First-principles data

According to HSE06, Ba12TiO8(O2)6 [P4/nmm] has a theoretical smallest direct gap of 3.21 eV and a theoretical SOC-corrected band gap of 2.84 eV.

According to r2SCAN+rVV10, MgHgSi2P4 [I-4] has an ionisation energy of a hydrogen-like donor of 30.2 meV, an orbit radius of a donor electron in the hydrogenic model of 18.8 angstrom and a static dielectric constant for point-charge screening of 12.6.

According to r2SCAN, LaSc3TaCN4 [C2/m] has a modulus of elasticity in shear of 74 GPa and a Young's modulus of 192 GPa.

According to r2SCAN, Tm3AlO6 [Cmc21] has a formation energy per atom of -3.83 eV per atom.

At the HSE06 level, GeSi9 [I-4] shows an average volume per atom of 20.4 Å3/atom.

Experimentally, TaSbO4 (Pnna) has a volume of 13.37 Å³/atom (diffraction). According to HSE06, TaSbO4 [Pna21] has an average volume per atom of 13.7 Å3/atom.

According to r2SCAN, Tl2GeO3 [P212121] has an average volume per atom of 19.4 Å3/atom.

At the r2SCAN level, Zn2Ti3O8 [P1] shows an E_ST (electron) of 0.43 eV, a separation between the self-trapped electron level and the bottom of the conduction band of 1.17 eV and a depth of the self-trapped electron level on Ti of 1.17 eV.